Calculated properties

Compound & Space group & lab value & Functional & Calculated band gap [eV] \\
\hline
Hf3ZrN2 & P-3m1 & - & HSE06 & 0.0 \\
Rb$_{3}$VTeSe$_{3}$ & R3m & - & HSE06 & 2.1 \\
UHSe & P$\bar{6}$m2 & - & HSE06 & 0.0 \\
Sc$_{2}$Fe$_{3}$Si$_{4}$ & P2$_{1}$/c & - & r2SCAN & 0.0 \\
K$_{2}$ZnTe$_{2}$ & Ibam & band gap 3.0 eV (powder, optical) & HSE06 & 2.9 \\
CrAu$_{8}$In$_{2}$ & Immm & - & HSE06 & 0.0 \\
Li$_{3}$Ca$_{2}$PaS$_{6}$ & C2/m & - & HSE06 & 3.4 \\
Ca$_{3}$V$_{2}$O$_{8}$ (calcium orthovanadate) & R$\bar{3}$m & Ca3V2O8 (R3c): optical gap 3.55 eV (powder, UV-vis diffuse reflectance onset) & GW (G₀W₀@r2SCAN) & 5.8 \\
Sr$_{3}$B$_{2}$S$_{6}$ & C2/c & - & HSE06 & 3.3 \\
Sr2Sb2O7 & Imma & band gap 4.0 eV (weberite) & HSE06 & 3.3 \\
Ni2HfSnO6 & R3 & - & HSE06 & 4.5 \\
Ag2AuIrCl8 & P-1 & - & HSE06 & 0.7 \\
ScCmSe$_{3}$ & Cmcm & - & HSE06 & 0.9 \\
MgZrN2 & R-3m & - & HSE06 & 2.0 \\
TlCrS$_{2}$ & R3m & - & HSE06 & 0.4 \\
Y$_{7}$FeBr$_{12}$ & P$\bar{1}$ & - & HSE06 & 0.4 \\
Cr$_{3}$Ta$_{8}$O$_{24}$ & Imm2 & - & r2SCAN+U & 0.0 \\
elpasolite Cs$_{2}$NaMoCl$_{6}$ & - & - & HSE06 & 3.6 \\
RbAg$_{2}$PSe$_{2}$S$_{2}$ & C2 & - & HSE06 & 1.8 \\
Ti4Zn2CN & P-3m1 & - & r2SCAN & 0.0 \\
C$_{3}$H$_{4}$Cl$_{2}$CuN$_{2}$S & P2$_{1}$/c & - & HSE06 & 3.4 \\
CoCr$_{3}$(PO$_{4}$)$_{4}$ & Pm & - & HSE06 & 2.2 \\
Ca$_{2}$TaWO$_{6}$ & P2$_{1}$/c & - & HSE06 & 1.9 \\
La$_{3}$RhNTe & P2$_{1}$/m & - & HSE06 & 0.0 \\